First-principles data

Task: estimate the r²SCAN+rVV10 result for SbSe2 (Cmc2_1, orthorhombic).
Answer: elastic shear modulus 16 GPa and Young modulus 40 GPa

Task: estimate the PBEsol result for Sc3S4 (Cmmm, orthorhombic).
Answer: Allen–Dynes logarithmic average frequency 26.4 meV and λep⟨(ħω)²⟩ 194 meV²

Task: estimate the r²SCANh result for Ruddlesden-Popper Ba2ZrO4.
Answer: enthalpy of formation -3.40 eV per atom

Q: What does r²SCAN give for Y5In2O2 (0 1 1) (Imma, orthorhombic)?
A: The WF is 3.28 eV.

Q: What does r²SCAN+rVV10 give for HgSn2As2 (R-3m, rhombohedral)?
A: The enthalpy of formation is -0.02 eV per atom.

Task: estimate the r²SCAN result for Ta3SiC (Cmcm, orthorhombic).
Answer: intermediate principal plasma energy normalized to the largest 0.71, solar absorptance of a flat surface 43 %, T_vis (daylight, 200 nm thick film) 0.00 %, plasmonic quality factor −ε1/ε2 at 555 nm 0.00, R(555 nm) 50 % and reflectivity difference ΔR between polarisations at λ = 555 nm 4 points

Task: estimate the strained cells' stresses (r²SCAN+rVV10) result for RbCu2TaTe4 (Ama2).
Answer: AMSET input longitudinal modulus 36 GPa

Measurements on GaAs (F-43m) find a density of 5.3169 g/cm³ (single crystal, 298 K) and a cohesive energy of 3.26 eV per atom (bulk 3D crystal).
Task: estimate the r²SCAN result for SC16 gallium monoarsenide.
Answer: mass density 5.70 g/cc, formation energy ΔEcp relative to the most competing phases 164 meV atom⁻¹, E_coh 3.14 eV per atom and DOS at EF 0.00 per eV per atom

Task: estimate the HSE06 result for LiYSe2 (R-3m, rhombohedral).
Answer: calculated direct band gap 3.65 eV

Q: What does phonons alone in r²SCAN, at 300 K give for Dy4Bi3Te (I4/mmm)?
A: The electron λ_mfp(300 K) is 12.6 nm.

Task: estimate the r²SCAN result for the (001) surface of Sr2Si5N8 (Pmn21) (remark: may be polar).
Answer: E_surf 2.31 J m-2

Task: estimate the r²SCAN result for calcium monophosphide (Fm-3m, cubic).
Answer: enthalpy of formation -0.82 eV per atom

Task: estimate the phonons at Γ and the response to a field (r²SCAN) result for kyawthuite (BiSbO4) (C2/c).
Answer: static dielectric constant used in AMSET 19.8 and effective phonon energy for polar optical scattering 56 meV

Q: What does Boltzmann equation in r²SCAN+rVV10 give for BaSiN2 (Cmce)?
A: The relative coherence contribution to the lattice thermal conductivity at 300 K (BTE, r2SCAN) is 2.84 %, the ratio of maximum to minimum directional lattice thermal conductivity at 300 K from the Boltzmann transport equation with the r2SCAN functional is 2.22, the smallest principal value of the lattice thermal conductivity tensor at 300 K from the Boltzmann transport equation with r²SCAN is 4.76 W/(m·K), the mean fractional phonon linewidth at T = 300 K from r²SCAN Boltzmann transport calculations is 1.19 % and the BTE-calculated mean phonon thermal conductivity κph at 300 K using the r²SCAN functional is 8.51 W/(m·K).

Q: What does r²SCAN give for NaPd2Te3 (P-3m1, trigonal)?
A: The elastic shear modulus is 12 GPa and the Young modulus is 31 GPa.

Q: What does r²SCAN give for the (120) surface of Hf5Te4 (I4/m)?
A: The E_surf is 0.69 J m-2.

Task: estimate the HSE06+D3 result for CuZnAuSiTe4 (I-4, tetragonal).
Answer: atomic volume 26.7 Å³ per atom

Task: estimate the r²SCAN result for Sc5Se6 (C2/m, monoclinic).
Answer: magnetic moment 0.00 μB per atom

Q: What does r²SCAN give for VSbO5 (0 1 0) (Cc, monoclinic)?
A: The E_surf is 0.66 J m-2.

Q: What does evGW0 from r²SCAN give for barium perchlorate (Fddd, orthorhombic)?
A: The minimum direct band gap (evGW0) is 10.45 eV.

Task: estimate the r²SCAN+rVV10 result for ThHg2 (10-13) (P6_3/mmc, hexagonal).
Answer: E_surf 1.29 J m-2

Q: What does Boltzmann equation in the hybrid HSE06 give for double perovskite Ba2MnWO6 (Fm-3m) (remark: without scattering by spins)?
A: The ratio of maximum to minimum directional lattice thermal conductivity at 300 K from the Boltzmann transport equation with HSE06 is 1.00, the lattice contribution to the thermal conductivity at 300 K, minimized over direction (Boltzmann equation, HSE06 hybrid functional) is 3.79 W/(m·K) and the Tr(κph)/3 at 300 K at the HSE06 level is 3.79 W/(m·K).

Task: estimate the r²SCAN result for Tb3Co7Be2 (R-3m, rhombohedral).
Answer: enthalpy of formation -0.16 eV per atom

Task: estimate the r²SCAN result for Ca6AuGa (P2_1/m, monoclinic).
Answer: enthalpy of formation -0.39 eV per atom

Task: estimate the an optimally tuned hybrid with spin-orbit coupling result for CaMg2As2 (P-3m1, trigonal).
Answer: calculated bandgap energy 2.11 eV

Q: What does r²SCAN give for Y2ScN3 (P-3m1, trigonal)?
A: The lattice thermal conductivity along the most conductive direction at 300 K (BTE, r2SCAN) is 12.09 W/(m·K).

Experimentally, VFe (Pm-3m) has an ordered moment of 1.14 μB (CsCl type, ordered, for Fe, approximate, derived from sublattice moments of 80% ordered sample) and a saturation moment per atom of 0.41 μB (saturation magnetisation).
Q: What does r²SCAN give for CsCl-type VFe?
A: The largest site-resolved magnetic moment is 2.46 Bohr magnetons, the magnetization is 0.37 T and the absolute spin polarisation at the Fermi level is 33 %.

Q: What does r²SCAN give for Ni6GaAs (P4/mmm, tetragonal) (remark: the magnetic order is undecided)?
A: The largest site-resolved magnetic moment is 0.12 Bohr magnetons, the magnetization is 0.06 T, the absolute spin polarisation at the Fermi level is 50 % and the magnetic energy difference ΔE = E_other − EFM (lowest-energy other order) is 1 meV per magnetic atom.

Task: estimate the r²SCAN result for calcium pyroniobate (2 1 1) (Fd-3m, cubic).
Answer: E_surf 1.74 J m-2

Task: estimate the r²SCAN result for Ag6Au7 (11-26) (R-3m, rhombohedral) (remark: perhaps lowered by a distortion).
Answer: E_surf 0.82 J m-2

Task: estimate the r²SCAN result for KAuTe (P6_3/mmc, hexagonal).
Answer: width of the hyperbolic energy window 0.00 eV, chroma in the L*a*b* color space 3.2, color coordinate L* 56, color coordinate a* 1, CIELAB b* -3 and solar absorptance of a flat surface 74 %

Q: What does r²SCAN+rVV10 give for GeSb2O5 (Pnma, orthorhombic)?
A: The mass density is 6.13 g/cc, the formation energy ΔEcp relative to the most competing phases is 126 meV atom⁻¹ and the E_coh is 4.48 eV per atom.